Calculated properties

GeSiO4 [P-3m1] by PBE => me* 0.47 m0
Ga4Sb3Bi [P-4m2, No. 115] by SevenNet-l3i5 (machine-learned potential) => incompressibility 24 GPa
gamma′-Fe3NiN by MACE-MPA-0 (machine-learned potential) => incompressibility 207 GPa
HfZrO4 [Cmmm, No. 65], +3% strain applied along the [100] axis by PBEsol => static dielectric constant κ 36 [experiment: Hf0.5Zr0.5O2 (orthorhombic Pca2_1 (ferroelectric), Pca21): static permittivity = 32 (film, 10 nm, 300 K, capacitance-electric field measurement)]